DFT results

At the r²SCAN+rVV10 shifted to the HSE06 gap level, Cs$_{2}$RaI$_{4}$ (C2/m, monoclinic) shows a refractive index at 589 nm in a direction 21° from the a axis of 1.85, a refractive index along the b axis at 589 nm of 1.87 and a refractive index n for 589 nm light polarised at 45° to the c axis of 1.87.

At the r2SCAN meta-GGA level, Mn$_{4}$GaSe$_{8}$ (F$\bar{4}$3m, cubic) shows an on-site magnetic moment m_Mn of 3.78 μB and an on-site magnetic moment m_Ga of 0.05 μB.

According to r2SCAN meta-GGA, Ag$_{6}$Al (C2/m, monoclinic) has a density of states at the Fermi energy of 0.26 per eV per atom.

At the r2SCAN meta-GGA level, SrMg3Ga (P21/m) shows an electric field gradient V$_{zz}$ at Sr of 3.84 ×10²¹ V/m², an electric field gradient asymmetry η at the strontium nucleus of 0.16, a magnitude of e²qQ/h at the Sr site of 28.3 MHz, a frequency of the uppermost Sr NQR line of 4.71 MHz, an electric field gradient V$_{zz}$ at Ga of -2.88 ×10²¹ V/m² and an electric field gradient asymmetry η at the gallium nucleus of 0.49.

According to r²SCAN+U, RbFe(SO$_{4}$)$_{2}$ (P$\bar{3}$, trigonal) has a mean Fe spin moment together with the spin it induces in its surroundings of 5 μB.

According to r2SCAN meta-GGA, Sc$_{2}$TiPd$_{3}$ (Cmmm, orthorhombic) (remark: elastically unstable) has an elastic stiffness C11 of 190 GPa, an elastic stiffness C12 of 116 GPa, an elastic stiffness C13 of 97.3 GPa, an elastic stiffness C22 of 152 GPa, an elastic stiffness C23 of 94.9 GPa and an elastic stiffness C33 of 169 GPa.

At the r2SCAN meta-GGA level, Nb$_{3}$MoRu (Cmcm, orthorhombic) shows a spectral reflectance R(λ) at 450 nm of 63 %, a spectral reflectance R(λ) at 550 nm of 64 %, a spectral reflectance R(λ) at 633 nm of 63 % and a spectral reflectance R(λ) at 650 nm of 63 %.

According to r2SCAN meta-GGA, CePaSe$_{2}$ (R$\bar{3}$m, rhombohedral) has a net spin moment of 0.08 Bohr magnetons per atom.

At the r²SCAN+rVV10 level, ordered Ba$_{0.25}$Sr$_{0.25}$Ca$_{0.5}$S (Imma, orthorhombic) shows a mean atoms-in-molecules (AIM) charge on Ba of 1.42 e, a mean atoms-in-molecules (AIM) charge on Sr of 1.52 e, a mean atoms-in-molecules (AIM) charge on Ca of 1.53 e and a mean atoms-in-molecules (AIM) charge on S of -1.50 e.

Experiment gives C12H12CdCl2N2O2 (P-1) a volume of 10.04 Å³/atom (297 K, diffraction). At the r²SCAN+rVV10 level, C$_{12}$H$_{12}$CdCl$_{2}$N$_{2}$O$_{2}$ (P$\bar{1}$, triclinic) shows an average volume per atom of 9.6 Å^3/atom.

According to r²SCAN+U shifted to the HSE06 gap, Fe$_{2}$TiO$_{5}$ (Cmcm, orthorhombic) has a threshold energy for direct absorption of 1 per micrometer of 3.66 eV, a computed absorption onset relative to the band gap of 0.10 eV, a threshold energy for direct absorption of 10 per micrometer of 3.89 eV, an α$_{direct}$ at λ = 589 nm of 0.00 per μm and an ideal PCE at 0.5 μm absorber thickness (direct transitions only) of 0.7 %.

According to r²SCAN+rVV10, InGe$_{6}$Te$_{8}$ (R$\bar{3}$, rhombohedral) has an elastic stiffness C11 of 56.8 GPa, an elastic stiffness C12 of 22.2 GPa, an elastic stiffness C13 of 17.8 GPa, an elastic stiffness C33 of 20.1 GPa, an elastic stiffness C44 of 7.1 GPa and an elastic stiffness C14 of 4.6 GPa.

According to r2SCAN meta-GGA, Ta$_{6}$MnRu (I4/mmm, tetragonal) has a formation energy from the elements of -0.16 eV/atom.

At the r²SCAN+rVV10 level, K$_{2}$InAs$_{2}$ (C2/m, monoclinic) shows a mean K Bader volume of 22.7 Å3, a mean In Bader volume of 24.9 Å3 and a mean As Bader volume of 38.4 Å3.

According to r²SCAN+rVV10, Ba$_{2}$PdZrSe$_{5}$ (Cmc2$_{1}$, orthorhombic) has a mean Ba Bader volume of 25.8 Å3, a mean Pd Bader volume of 20.5 Å3, a mean Zr Bader volume of 13.8 Å3 and a mean Se Bader volume of 31.4 Å3.

According to r²SCAN+rVV10, ZrTaTe$_{4}$ (C2/m, monoclinic) has an ε′(633 nm) of 2.8 and an Im(ε) at 633 nm of 6.5.